Relaxed structures from a DFT study of Cd on Si's site in ZrSiO4 (I41/amd)

They can include metastable forms and reference structures, such as a clean host or a free molecule. Learned potentials proposed many of the starting structures, and made any amorphous part.

A periodic cell (CdO64Si15Zr16, charge -2), relaxed in HSE06 with forces of up to 0.17 eV/Å left:
96
Lattice="6.6226 -6.6226 5.988 6.6226 6.6226 5.988 -6.6226 -6.6226 5.988" pbc="T T T"
O -1.208 -1.62 2.662
O 1.238 -1.605 2.695
Si 0.001 -1.648 3.737
O 1.418 1.337 3.733
Zr 3.339 1.633 3.869
O 3.325 -2.887 4.182
O 3.402 -0.469 4.156
O 0.002 -2.898 4.787
O -0.065 -0.508 4.89
Zr 0 -4.975 5.236
Si 3.315 -1.659 5.236
O 4.468 -5.04 5.583
O -2.1 -4.956 5.68
O 2.077 -4.971 5.684
O -4.529 -4.933 5.662
O 4.575 1.65 5.706
O 2.136 1.722 5.858
O 2.087 -1.65 6.291
O 4.505 -1.571 6.316
Zr 6.606 -1.635 6.604
Si 3.327 -4.973 6.735
O 6.312 -3.556 6.74
Zr -0.005 -1.682 6.719
Zr 6.628 5.076 6.676
Si -3.325 -4.979 6.75
Si 3.389 1.673 6.823
O 6.612 -6.249 6.877
O 0 -6.181 7.129
O 0.001 -3.766 7.134
O 6.632 0.456 7.164
O 6.636 2.89 7.174
O -3.308 -6.21 7.791
O 3.352 -6.182 7.809
O -3.396 -3.774 7.838
O 3.37 -3.736 7.777
O 3.376 0.443 7.876
O 3.422 2.894 7.883
Zr -3.313 -8.268 8.232
Zr 3.343 -8.253 8.229
Si 0.025 -4.975 8.228
Cd 6.963 -4.635 8.23
Zr 3.329 -1.663 8.229
Si 6.621 1.673 8.232
O -1.206 -8.219 8.583
O 1.245 -8.177 8.578
O -1.228 -1.729 8.613
O 1.224 -1.716 8.603
O 7.823 -1.748 8.622
O 5.387 -1.657 8.668
O -1.193 -4.965 9.295
O 1.241 -4.959 9.288
O 5.416 1.647 9.331
O 7.831 1.649 9.325
Si 0.024 -8.207 9.638
O 5.348 -4.99 9.582
Si 0.003 -1.704 9.669
Si 6.618 -1.677 9.71
Zr 9.915 1.644 9.741
Zr 3.428 -4.968 9.784
Zr 3.312 1.663 9.759
O 3.301 -2.863 10.142
O 9.907 -0.466 10.13
O 3.313 -9.488 10.154
O 3.311 -7.068 10.163
O 9.948 -2.881 10.156
O 3.295 -0.434 10.171
O 0.07 -9.46 10.603
O -0.004 -0.451 10.652
O 0.002 -7.021 10.754
O 0.01 -2.885 10.776
O 6.661 -2.882 10.797
O 6.642 -0.452 10.781
Zr -0.044 -11.591 11.18
Si 3.309 -8.281 11.227
Zr 0.04 -4.933 11.224
Si 3.312 -1.662 11.224
Si 9.938 -1.665 11.221
Zr 6.629 -5.018 11.268
O 2.088 -4.963 11.672
O 4.522 -4.974 11.795
O 2.093 -8.272 12.292
O 4.508 -8.311 12.318
O 2.11 -1.675 12.305
O 4.54 -1.677 12.278
O 8.731 -1.663 12.293
O 11.151 -1.661 12.285
Zr 6.637 -1.662 12.688
Si 3.27 -4.97 12.779
O 6.626 -6.209 13.176
O 6.626 -3.731 13.17
O 3.247 -6.202 13.834
O 3.258 -3.75 13.846
Zr 3.295 -8.301 14.218
Si 6.631 -4.965 14.218
O 5.387 -4.97 15.26
O 7.865 -4.97 15.266

A periodic cell (CdO64Si15Zr16, charge -1, net moment 1 μB), relaxed in HSE06 with forces of up to 0.17 eV/Å left:
96
Lattice="6.6226 -6.6226 5.988 6.6226 6.6226 5.988 -6.6226 -6.6226 5.988" pbc="T T T"
O -1.202 -1.618 2.652
O 1.234 -1.606 2.693
Si -0.002 -1.641 3.741
O 1.387 1.32 3.709
Zr 3.376 1.625 3.831
O 3.325 -2.886 4.178
O 3.397 -0.466 4.155
O 0.002 -2.889 4.791
O -0.081 -0.497 4.889
Zr 0.005 -4.969 5.235
Si 3.315 -1.659 5.236
O 4.477 -5.055 5.584
O 2.085 -4.972 5.681
O -4.525 -4.931 5.653
O -2.094 -4.95 5.681
O 4.574 1.648 5.692
O 2.132 1.695 5.808
O 2.088 -1.65 6.294
O 4.51 -1.578 6.317
Zr 6.6 -1.599 6.641
Si -3.323 -4.985 6.741
Si 3.333 -4.976 6.731
Zr -0.008 -1.678 6.721
Zr 6.636 5.059 6.702
O 6.295 -3.587 6.763
Si 3.377 1.666 6.8
O 6.678 -6.211 6.905
O 0.011 -6.181 7.135
O 0.01 -3.763 7.136
O 6.639 0.466 7.167
O 6.642 2.899 7.17
O -3.296 -6.206 7.8
O 3.356 -6.176 7.82
O -3.435 -3.788 7.844
O 3.368 -3.74 7.779
O 3.368 0.444 7.863
O 3.401 2.89 7.859
Zr -3.308 -8.278 8.228
Zr 3.339 -8.257 8.231
Si 0.038 -4.971 8.223
Cd 6.994 -4.603 8.231
Zr 3.318 -1.66 8.231
Si 6.625 1.687 8.238
O -1.205 -8.229 8.598
O 1.241 -8.195 8.601
O 7.81 -1.787 8.616
O -1.232 -1.725 8.623
O 1.219 -1.701 8.613
O 5.391 -1.648 8.661
O -1.183 -4.959 9.293
O 1.252 -4.954 9.29
O 5.416 1.659 9.325
O 7.835 1.659 9.324
O 5.387 -4.917 9.555
Si 0.018 -8.22 9.66
Si -0.001 -1.696 9.68
Si 6.613 -1.674 9.719
Zr 9.918 1.64 9.739
Zr 3.411 -4.961 9.76
Zr 3.316 1.664 9.751
O 3.312 -9.484 10.146
O 3.299 -2.864 10.141
O 9.896 -0.476 10.124
O 3.323 -7.059 10.164
O 9.95 -2.893 10.158
O 3.299 -0.432 10.168
O 0.047 -9.465 10.652
O -0.012 -0.452 10.685
O 0 -7.024 10.769
O 0.012 -2.879 10.787
O 6.667 -2.876 10.808
O 6.648 -0.446 10.779
Zr -0.034 -11.602 11.163
Si 3.304 -8.279 11.226
Zr 0.048 -4.926 11.223
Si 3.314 -1.661 11.224
Si 9.941 -1.671 11.222
Zr 6.618 -5.009 11.285
O 2.095 -4.962 11.662
O 4.523 -4.987 11.764
O 2.082 -8.27 12.29
O 4.498 -8.324 12.324
O 2.11 -1.676 12.307
O 4.543 -1.676 12.279
O 8.736 -1.662 12.302
O 11.16 -1.652 12.285
Zr 6.639 -1.658 12.698
Si 3.279 -4.975 12.768
O 6.623 -6.207 13.175
O 6.629 -3.737 13.166
O 3.249 -6.206 13.825
O 3.274 -3.755 13.835
Zr 3.301 -8.296 14.218
Si 6.63 -4.967 14.218
O 5.39 -4.974 15.261
O 7.86 -4.969 15.27

A periodic cell (CdO64Si15Zr16), relaxed in HSE06 with forces of up to 0.18 eV/Å left:
96
Lattice="6.6226 -6.6226 5.988 6.6226 6.6226 5.988 -6.6226 -6.6226 5.988" pbc="T T T"
O 1.2 -1.614 2.646
O -1.227 -1.604 2.688
Si 0.005 -1.637 3.745
Zr 3.242 1.663 3.747
O 3.314 -2.857 4.151
O 3.295 -0.433 4.175
O 0.001 -2.883 4.794
O 0.087 -0.484 4.883
Zr -0.009 -4.966 5.237
Si 3.327 -1.655 5.239
O -4.493 -5.064 5.59
O 4.523 -4.933 5.633
O -2.09 -4.973 5.676
O 2.089 -4.948 5.682
O 2.106 1.633 5.741
O 4.532 1.659 5.665
O 2.132 -1.71 6.341
O 4.554 -1.642 6.302
Si -3.337 -4.98 6.725
Si 3.326 -4.991 6.726
Zr 0.009 -1.678 6.721
Zr 6.653 -1.562 6.669
Zr 6.61 5.028 6.723
O 6.942 -3.617 6.776
Si 3.344 1.643 6.766
O 6.5 -6.174 6.931
O -0.022 -6.185 7.137
O -0.019 -3.759 7.136
O 6.604 0.476 7.171
O 6.604 2.9 7.166
O -3.357 -6.174 7.825
O 3.295 -6.202 7.802
O 3.478 -3.803 7.843
O -3.371 -3.747 7.782
O 3.372 0.415 7.828
O 3.34 2.858 7.838
Zr -3.331 -8.266 8.224
Zr 3.307 -8.288 8.232
Si -0.051 -4.971 8.213
Cd 6.227 -4.583 8.23
Zr 3.319 -1.674 8.23
Si 6.621 1.696 8.246
O -1.232 -8.217 8.623
O 1.208 -8.236 8.611
O 5.452 -1.837 8.615
O -1.21 -1.69 8.624
O 1.235 -1.724 8.633
O 7.852 -1.641 8.655
O -1.256 -4.954 9.293
O 1.172 -4.956 9.284
O 5.408 1.665 9.323
O 7.833 1.666 9.324
O 7.822 -4.867 9.527
Si -0.007 -8.232 9.682
O 5.262 -5.287 9.691
Si 0.006 -1.694 9.694
Si 6.641 -1.679 9.731
Zr 3.325 1.638 9.746
Zr 9.927 1.664 9.741
Zr 3.203 -5.002 9.783
O 3.244 -7.08 10.145
O 9.947 -2.867 10.138
O 3.362 -0.486 10.117
O 3.3 -9.509 10.16
O 3.291 -2.905 10.158
O 9.947 -0.435 10.164
O -0.026 -9.482 10.69
O 0.018 -0.455 10.719
O 0.007 -7.028 10.782
O -0.011 -2.881 10.797
O 6.592 -2.876 10.823
O 6.593 -0.442 10.775
Zr 0.022 -11.616 11.138
Si 3.311 -8.284 11.222
Zr -0.046 -4.925 11.22
Si 3.304 -1.679 11.223
Si 9.934 -1.662 11.223
Zr 6.645 -4.997 11.313
O 2.059 -4.982 11.664
O 4.516 -4.946 11.763
O 4.535 -8.273 12.285
O 2.109 -8.218 12.301
O 4.51 -1.669 12.306
O 8.708 -1.672 12.284
O 11.139 -1.681 12.309
O 2.08 -1.644 12.284
Zr 6.606 -1.655 12.704
Si 3.261 -4.966 12.766
O 6.639 -6.208 13.172
O 6.63 -3.741 13.168
O 3.263 -6.182 13.835
O 3.24 -3.742 13.826
Zr 3.317 -8.28 14.216
Si 6.622 -4.972 14.216
O 5.393 -4.975 15.267
O 7.855 -4.985 15.264

A periodic cell (CdO64Si15Zr16), relaxed in HSE06 with forces of up to 0.19 eV/Å left:
96
Lattice="6.6226 -6.6226 5.988 6.6226 6.6226 5.988 -6.6226 -6.6226 5.988" pbc="T T T"
O -1.218 -1.635 2.68
O 1.197 -1.62 2.661
Zr 3.367 1.651 3.725
Si -0.002 -1.652 3.758
O 3.311 -2.857 4.162
O 3.322 -0.434 4.167
O 0 -2.901 4.799
O 0.056 -0.503 4.902
Zr -0.001 -4.971 5.232
Si 3.318 -1.652 5.241
O -4.47 -5.031 5.568
O 4.517 1.659 5.646
O -2.073 -4.974 5.673
O 2.109 -4.954 5.678
O 4.55 -4.925 5.673
O 2.057 1.654 5.678
O 2.117 -1.692 6.338
O 4.544 -1.649 6.298
Zr 6.653 -1.614 6.616
Si -3.323 -4.972 6.712
Si 3.332 -4.981 6.747
Zr 0.007 -1.677 6.741
Si 3.297 1.651 6.726
O 6.974 -3.592 6.765
Zr 6.619 4.902 6.751
O 6.624 -6.253 6.855
O 0.017 -6.176 7.123
O 0.017 -3.751 7.146
O 6.609 0.44 7.159
O 6.611 2.851 7.18
O -3.353 -6.171 7.811
O 3.316 -6.209 7.798
O -3.34 -3.757 7.792
O 3.418 -3.783 7.849
O 3.319 0.427 7.794
O 3.314 2.862 7.804
Zr -3.33 -8.269 8.23
Zr 3.306 -8.28 8.227
Si 0.018 -4.971 8.209
Cd 6.148 -4.498 8.23
Zr 3.318 -1.67 8.227
Si 6.619 1.632 8.251
O -1.239 -8.172 8.582
O 1.209 -8.215 8.579
O 5.432 -1.77 8.611
O -1.213 -1.667 8.654
O 1.221 -1.671 8.665
O 7.858 -1.668 8.662
O -1.202 -4.962 9.279
O 1.208 -4.96 9.302
O 5.398 1.632 9.312
O 7.826 1.632 9.335
Si -0.014 -8.19 9.633
O 7.901 -4.977 9.605
O 5.241 -5.324 9.693
Si 6.63 -1.683 9.713
Si -0.003 -1.648 9.733
Zr 3.327 1.643 9.714
Zr 3.263 -5.005 9.843
Zr 9.927 1.662 9.768
O 3.243 -7.094 10.15
O 9.968 -2.879 10.133
O 3.341 -0.469 10.12
O 3.312 -9.514 10.15
O 3.298 -2.893 10.16
O 9.957 -0.442 10.175
O -0.041 -9.43 10.628
O 0.003 -7.007 10.752
O -0.01 -2.867 10.813
O 6.572 -2.902 10.786
O 6.602 -0.46 10.781
O -0.006 -0.409 10.782
Zr 0.055 -11.494 11.131
Si 3.322 -8.295 11.224
Zr -0.021 -4.952 11.226
Si 3.301 -1.669 11.219
Si 9.947 -1.676 11.223
Zr 6.52 -5.03 11.318
O 2.033 -4.977 11.694
O 4.456 -4.933 11.818
O 4.54 -8.287 12.298
O 2.119 -8.216 12.297
O 2.083 -1.671 12.291
O 4.506 -1.66 12.298
O 8.714 -1.686 12.271
O 11.15 -1.696 12.313
Zr 6.611 -1.657 12.678
Si 3.215 -4.96 12.813
O 6.599 -6.192 13.179
O 6.594 -3.732 13.156
O 3.241 -6.182 13.868
O 3.2 -3.735 13.864
Zr 3.306 -8.277 14.22
Si 6.599 -4.95 14.217
O 5.382 -4.945 15.28
O 7.84 -4.95 15.257

A periodic cell (CdO64Si15Zr16, charge +3, net moment 1 μB), relaxed in DD-RSH-CAM with forces of up to 0.18 eV/Å left:
96
Lattice="6.6226 -6.6226 5.988 6.6226 6.6226 5.988 -6.6226 -6.6226 5.988" pbc="T T T"
O -1.199 -1.599 2.617
O 1.183 -1.617 2.618
Si -0.008 -1.633 3.725
Zr 3.368 1.534 3.892
O 3.285 -2.915 4.145
O 3.359 -0.515 4.187
O -0.005 -2.865 4.778
O -0.038 -0.463 4.833
Zr -0.007 -4.956 5.241
Si 3.302 -1.728 5.24
O -2.155 -5.009 5.624
O 2.063 -4.979 5.633
O 4.475 -5.048 5.563
O 4.594 1.625 5.707
O -4.663 -4.98 5.806
O 2.191 1.633 5.804
O 2.101 -1.692 6.324
O 4.524 -1.701 6.303
Si -3.317 -5.034 6.734
Si 3.278 -5.002 6.687
Zr 0.003 -1.663 6.705
Zr 6.547 -1.397 6.674
Si 3.414 1.637 6.819
Zr 6.616 4.796 6.752
O -0.04 -3.754 7.139
O 6.634 0.512 7.128
O 6.632 2.856 7.148
O -0.026 -6.182 7.152
O 6.216 -4.479 7.183
O -3.281 -6.212 7.827
O 3.262 -6.197 7.789
O -3.282 -3.763 7.766
O 3.329 -3.8 7.78
O 5.712 -5.426 7.944
O 3.406 0.42 7.871
O 3.408 2.854 7.869
Zr -3.301 -8.303 8.214
Zr 3.288 -8.296 8.232
Si -0.036 -4.966 8.205
Cd 7.869 -3.699 8.243
Zr 3.285 -1.686 8.243
Si 6.634 1.678 8.252
O 5.413 -1.651 8.595
O 7.786 -1.612 8.619
O -1.208 -8.328 8.654
O 1.2 -8.315 8.665
O -1.181 -1.597 8.679
O 1.215 -1.624 8.679
O 5.407 -5.002 9.097
O -1.2 -4.958 9.321
O 1.181 -4.951 9.283
O 7.847 1.642 9.286
O 5.433 1.656 9.313
O 7.983 -5.186 9.59
Si -0.01 -8.303 9.729
Zr 3.188 -4.997 9.707
Si 6.56 -1.62 9.733
Zr 3.353 1.638 9.735
Zr 9.905 1.645 9.682
Si 0.023 -1.614 9.76
O 3.269 -7.093 10.144
O 3.3 -2.883 10.121
O 9.909 -2.884 10.121
O 9.927 -0.465 10.118
O 3.292 -9.516 10.175
O 3.288 -0.459 10.169
O 6.629 -2.901 10.703
O -0.017 -7.046 10.771
O 0.008 -2.858 10.798
O 6.588 -0.44 10.808
O -0.022 -9.474 10.883
O 0.001 -0.434 10.908
Zr -0.051 -11.583 10.976
Si 3.278 -8.299 11.235
Zr 6.793 -5.016 11.243
Zr 0.019 -4.929 11.163
Si 3.3 -1.684 11.222
Si 9.922 -1.68 11.209
O 4.547 -4.974 11.518
O 2.106 -4.972 11.62
O 2.056 -8.313 12.318
O 4.502 -8.267 12.309
O 2.083 -1.686 12.296
O 4.518 -1.689 12.289
O 8.718 -1.678 12.296
O 11.148 -1.674 12.279
Si 3.376 -4.959 12.647
Zr 6.614 -1.661 12.717
O 6.671 -6.192 13.113
O 6.671 -3.754 13.086
O 3.353 -6.168 13.741
O 3.339 -3.77 13.746
Si 6.662 -4.961 14.137
Zr 3.434 -8.193 14.215
O 5.441 -4.963 15.207
O 7.841 -4.96 15.258

A periodic cell (CdO64Si15Zr16, charge +2), relaxed in DD-RSH-CAM with forces of up to 0.31 eV/Å left:
96
Lattice="6.6226 -6.6226 5.988 6.6226 6.6226 5.988 -6.6226 -6.6226 5.988" pbc="T T T"
O -1.195 -1.622 2.614
O 1.187 -1.629 2.624
Si -0.008 -1.638 3.725
Zr 3.385 1.54 3.904
O 3.29 -2.921 4.155
O 3.363 -0.522 4.183
O -0.002 -2.87 4.78
O -0.053 -0.472 4.831
Zr 0.014 -4.962 5.243
Si 3.291 -1.726 5.242
O 4.473 -5.093 5.546
O -2.139 -5.012 5.619
O 2.084 -4.995 5.64
O 4.598 1.616 5.715
O -4.648 -4.995 5.832
O 2.185 1.64 5.801
O 2.086 -1.682 6.319
O 4.506 -1.684 6.309
Si -3.288 -5.046 6.738
Si 3.312 -5.014 6.7
Zr -0.002 -1.655 6.717
Zr 6.528 -1.478 6.687
Si 3.406 1.636 6.817
Zr 6.616 4.786 6.755
O -0.012 -6.179 7.147
O 6.129 -4.092 7.063
O -0.026 -3.753 7.147
O 6.646 0.463 7.137
O 6.643 2.829 7.145
O -3.256 -6.226 7.826
O 3.267 -6.207 7.8
O -3.258 -3.776 7.775
O 3.29 -3.785 7.758
O 5.69 -5.201 7.877
O 3.392 0.42 7.873
O 3.412 2.853 7.869
Zr -3.296 -8.308 8.219
Zr 3.294 -8.29 8.236
Si -0.005 -4.968 8.213
Cd 7.855 -3.83 8.156
Zr 3.279 -1.69 8.245
Si 6.637 1.641 8.245
O -1.204 -8.314 8.644
O 7.788 -1.686 8.62
O 5.402 -1.621 8.619
O 1.207 -8.298 8.656
O -1.19 -1.6 8.691
O 1.208 -1.612 8.687
O 5.383 -4.821 9.143
O -1.176 -4.972 9.325
O 1.211 -4.96 9.286
O 5.437 1.643 9.309
O 7.851 1.631 9.287
O 8.021 -5.22 9.593
Si -0.003 -8.286 9.716
Zr 3.28 -4.985 9.69
Si 6.573 -1.634 9.731
Zr 3.346 1.635 9.732
Zr 9.914 1.629 9.69
Si 0.017 -1.61 9.773
O 3.291 -7.1 10.149
O 3.292 -2.87 10.122
O 9.927 -2.897 10.131
O 9.912 -0.484 10.113
O 3.292 -9.521 10.179
O 3.277 -0.452 10.18
O 6.635 -2.881 10.745
O -0.017 -9.465 10.845
O -0.016 -7.059 10.785
O 0.011 -2.861 10.805
O 6.614 -0.442 10.8
O 0 -0.433 10.923
Zr -0.072 -11.555 11.032
Si 3.281 -8.303 11.239
Zr 0.051 -4.956 11.166
Zr 6.758 -5.011 11.187
Si 3.297 -1.68 11.227
Si 9.928 -1.689 11.212
O 4.558 -4.974 11.542
O 2.122 -4.976 11.625
O 2.061 -8.326 12.319
O 4.502 -8.279 12.316
O 2.085 -1.689 12.307
O 4.518 -1.689 12.287
O 8.729 -1.684 12.299
O 11.153 -1.676 12.28
Si 3.377 -4.968 12.658
Zr 6.624 -1.671 12.706
O 6.663 -6.19 13.113
O 6.668 -3.753 13.096
O 3.354 -6.18 13.749
O 3.345 -3.777 13.757
Si 6.667 -4.962 14.147
Zr 3.411 -8.22 14.218
O 5.444 -4.964 15.221
O 7.841 -4.956 15.276

A periodic cell (CdO64Si15Zr16, charge +1, net moment 1 μB), relaxed in DD-RSH-CAM with forces of up to 0.15 eV/Å left:
96
Lattice="6.6226 -6.6226 5.988 6.6226 6.6226 5.988 -6.6226 -6.6226 5.988" pbc="T T T"
O -1.198 -1.674 2.643
O 1.181 -1.621 2.632
Si -0.004 -1.664 3.744
O 1.397 1.366 3.69
Zr 3.371 1.57 3.901
O 3.292 -2.904 4.146
O 3.343 -0.507 4.168
O 0.014 -2.898 4.787
O -0.045 -0.507 4.87
Zr 0.02 -4.964 5.233
Si 3.274 -1.707 5.232
O 4.505 -5.068 5.596
O -2.122 -4.972 5.643
O 2.105 -4.963 5.649
O -4.598 -5.014 5.749
O 4.589 1.626 5.718
O 2.181 1.655 5.845
O 2.081 -1.69 6.327
O 4.481 -1.638 6.287
Zr 6.55 -1.615 6.562
Si -3.303 -5.02 6.735
Si 3.329 -4.998 6.717
O 6.356 -3.626 6.731
Zr -0.004 -1.658 6.754
Si 3.411 1.642 6.837
Zr 6.615 4.791 6.753
O -0.01 -6.149 7.114
O 6.645 0.435 7.131
O -0.018 -3.736 7.157
O 6.641 2.826 7.16
O -3.29 -6.217 7.805
O 3.244 -6.197 7.801
O -3.36 -3.78 7.796
O 3.354 -3.789 7.798
O 3.394 0.428 7.887
O 3.428 2.861 7.881
Zr -3.306 -8.291 8.205
Zr 3.302 -8.28 8.224
O 5.8 -5.699 8.201
Si -0.016 -4.957 8.208
Cd 7.632 -4.013 8.194
Zr 3.309 -1.679 8.247
Si 6.64 1.601 8.236
O -1.217 -8.196 8.549
O 1.215 -8.177 8.553
O 5.395 -1.651 8.622
O 7.823 -1.744 8.633
O -1.198 -1.589 8.703
O 1.204 -1.6 8.703
O 5.393 -5.199 9.313
O -1.195 -4.961 9.307
O 1.194 -4.955 9.286
O 5.445 1.622 9.318
O 7.852 1.615 9.293
Si -0.002 -8.168 9.591
Zr 3.229 -4.992 9.716
Si 6.588 -1.662 9.697
Zr 9.927 1.632 9.707
Si 0.008 -1.575 9.795
Zr 3.339 1.636 9.755
O 3.303 -7.092 10.144
O 3.288 -2.887 10.128
O 9.967 -2.894 10.144
O 9.917 -0.477 10.123
O 3.289 -9.507 10.165
O 3.288 -0.459 10.174
O 0.008 -9.404 10.578
O -0.016 -7.012 10.725
O 6.606 -2.921 10.715
O 0 -2.848 10.816
O 6.633 -0.471 10.782
O -0.003 -0.414 10.956
Zr -0.053 -11.413 11.079
Si 3.3 -8.296 11.23
Zr 0.033 -4.956 11.199
Si 3.289 -1.686 11.216
Si 9.944 -1.683 11.21
Zr 6.748 -5.033 11.252
O 2.111 -4.975 11.634
O 4.535 -4.972 11.583
O 2.082 -8.284 12.289
O 4.508 -8.303 12.321
O 2.085 -1.694 12.305
O 4.512 -1.695 12.263
O 8.732 -1.703 12.27
O 11.151 -1.664 12.3
Si 3.354 -4.971 12.686
Zr 6.621 -1.649 12.657
O 6.649 -6.17 13.145
O 6.651 -3.735 13.115
O 3.338 -6.183 13.768
O 3.323 -3.772 13.771
Zr 3.359 -8.248 14.216
Si 6.656 -4.937 14.183
O 5.426 -4.941 15.238
O 7.855 -4.939 15.27

A periodic cell (CdO64Si15Zr16), relaxed in DD-RSH-CAM with forces of up to 0.15 eV/Å left:
96
Lattice="6.6226 -6.6226 5.988 6.6226 6.6226 5.988 -6.6226 -6.6226 5.988" pbc="T T T"
O 1.195 -1.61 2.638
O -1.216 -1.655 2.675
Si 0.003 -1.65 3.734
Zr 3.357 1.645 3.776
O 3.326 -2.86 4.17
O 3.301 -0.446 4.173
O 0.011 -2.881 4.793
O 0.089 -0.49 4.86
Zr -0.008 -4.966 5.235
Si 3.323 -1.66 5.245
O -4.484 -5.064 5.61
O -2.093 -4.986 5.678
O 2.122 -4.962 5.672
O 4.565 -4.991 5.709
O 2.111 1.642 5.687
O 4.528 1.652 5.668
O 2.13 -1.69 6.338
O 4.542 -1.645 6.298
Zr 6.678 -1.615 6.571
Si -3.324 -4.977 6.737
O 6.94 -3.562 6.718
Zr 0.015 -1.678 6.729
Si 3.31 1.645 6.748
Zr 6.626 4.915 6.695
Si 3.321 -5.005 6.753
O 6.543 -6.185 7.043
O 0.01 -6.165 7.124
O 0.012 -3.761 7.144
O 6.613 0.459 7.154
O 6.618 2.864 7.175
O -3.365 -6.168 7.834
O 3.3 -6.217 7.806
O -3.319 -3.758 7.796
O 3.426 -3.792 7.829
O 3.333 0.428 7.816
O 3.33 2.851 7.823
Zr -3.325 -8.271 8.229
Zr 3.315 -8.287 8.229
Si 0.002 -4.971 8.216
Cd 5.887 -4.237 8.23
Zr 3.314 -1.665 8.229
Si 6.619 1.646 8.243
O -1.23 -8.167 8.569
O 1.204 -8.212 8.563
O 5.441 -1.777 8.63
O -1.203 -1.681 8.636
O 1.221 -1.685 8.644
O 7.866 -1.653 8.653
O -1.215 -4.969 9.285
O 1.19 -4.963 9.305
O 5.41 1.636 9.315
O 7.814 1.638 9.335
O 7.831 -4.892 9.413
Si -0.011 -8.194 9.614
O 5.211 -5.292 9.74
Si 0.003 -1.661 9.711
Si 6.654 -1.672 9.706
Zr 3.327 1.633 9.73
Zr 9.928 1.649 9.77
Zr 3.264 -5.029 9.888
O 9.949 -2.883 10.145
O 3.339 -0.482 10.121
O 3.308 -9.524 10.162
O 3.249 -7.119 10.151
O 3.294 -2.893 10.161
O 9.96 -0.458 10.172
O -0.038 -9.436 10.586
O 0.013 -7.021 10.736
O -0.005 -2.879 10.791
O 6.639 -2.916 10.751
O 0.007 -0.461 10.772
O 6.611 -0.473 10.786
Zr 0.06 -11.509 11.147
Si 3.335 -8.309 11.224
Zr -0.02 -4.953 11.224
Si 3.308 -1.675 11.215
Si 9.946 -1.675 11.224
Zr 6.535 -5.034 11.302
O 2.047 -4.987 11.711
O 4.462 -4.937 11.861
O 4.55 -8.282 12.286
O 2.145 -8.221 12.295
O 2.095 -1.653 12.287
O 4.509 -1.676 12.289
O 8.729 -1.689 12.275
O 11.154 -1.678 12.303
Zr 6.623 -1.656 12.677
Si 3.22 -4.963 12.832
O 6.613 -6.189 13.171
O 6.606 -3.743 13.154
O 3.238 -6.178 13.884
O 3.193 -3.744 13.877
Zr 3.313 -8.289 14.218
Si 6.605 -4.956 14.217
O 5.392 -4.957 15.281
O 7.837 -4.963 15.264

A periodic cell (CdO64Si15Zr16, charge -1, net moment 1 μB), relaxed in DD-RSH-CAM with forces of up to 0.10 eV/Å left:
96
Lattice="6.6226 -6.6226 5.988 6.6226 6.6226 5.988 -6.6226 -6.6226 5.988" pbc="T T T"
O -1.205 -1.62 2.661
O 1.226 -1.58 2.699
Si -0.006 -1.641 3.74
Zr 3.504 1.649 3.743
O 1.482 1.403 3.895
O 3.317 -2.855 4.165
O 3.417 -0.445 4.155
O 0.002 -2.882 4.786
O -0.058 -0.493 4.885
Zr 0.01 -4.973 5.217
Si 3.325 -1.643 5.228
O -4.488 -4.955 5.626
O 4.495 -4.986 5.623
O -2.081 -4.967 5.675
O 2.108 -4.969 5.677
O 4.521 1.656 5.657
O 2.034 1.744 5.837
O 2.106 -1.636 6.285
O 4.515 -1.621 6.308
Zr 6.619 -1.651 6.606
Si -3.31 -4.972 6.721
Si 3.336 -4.969 6.744
Zr 0.002 -1.681 6.71
Zr 6.627 5.045 6.663
O 6.57 -3.581 6.769
Si 3.342 1.669 6.772
O 6.667 -6.267 6.867
O 0.043 -6.171 7.115
O 0.041 -3.769 7.121
O 6.624 0.464 7.157
O 6.63 2.874 7.165
O -3.327 -6.168 7.811
O 3.356 -6.178 7.81
O -3.366 -3.782 7.822
O 3.367 -3.752 7.802
O 3.343 0.449 7.823
O 3.369 2.875 7.839
Zr -3.32 -8.275 8.23
Zr 3.339 -8.256 8.222
Si 0.088 -4.972 8.197
Zr 3.333 -1.669 8.22
Si 6.617 1.667 8.231
Cd 6.846 -4.796 8.309
O -1.208 -8.185 8.572
O 1.228 -8.193 8.576
O -1.216 -1.74 8.602
O 1.218 -1.714 8.598
O 7.835 -1.744 8.649
O 5.404 -1.683 8.653
O -1.13 -4.966 9.259
O 1.263 -4.961 9.285
O 7.816 1.65 9.326
O 5.41 1.651 9.312
Si 0.008 -8.199 9.632
O 5.328 -5.001 9.655
Si 0.003 -1.709 9.662
Si 6.618 -1.684 9.711
Zr 3.313 1.659 9.735
Zr 3.374 -4.97 9.797
Zr 9.918 1.652 9.769
O 3.317 -9.484 10.142
O 9.976 -2.891 10.144
O 9.93 -0.476 10.14
O 3.309 -0.447 10.143
O 3.304 -7.072 10.16
O 3.299 -2.863 10.153
O 0.006 -9.437 10.608
O 0.004 -7.016 10.745
O -0.011 -0.476 10.66
O 0.007 -2.896 10.762
O 6.631 -2.879 10.808
O 6.631 -0.461 10.776
Zr -0.01 -11.583 11.19
Si 3.314 -8.282 11.22
Zr 0.046 -4.944 11.244
Si 3.313 -1.654 11.217
Si 9.943 -1.679 11.214
Zr 6.501 -4.998 11.36
O 2.07 -4.965 11.683
O 4.462 -4.97 11.829
O 2.109 -8.257 12.287
O 4.508 -8.303 12.308
O 2.116 -1.668 12.298
O 4.523 -1.656 12.282
O 8.736 -1.675 12.279
O 11.144 -1.674 12.286
Zr 6.634 -1.651 12.682
Si 3.222 -4.967 12.811
O 6.583 -6.194 13.198
O 6.572 -3.741 13.193
O 3.223 -6.187 13.858
O 3.228 -3.751 13.862
Zr 3.294 -8.282 14.212
Si 6.603 -4.964 14.247
O 5.38 -4.971 15.291
O 7.841 -4.965 15.274
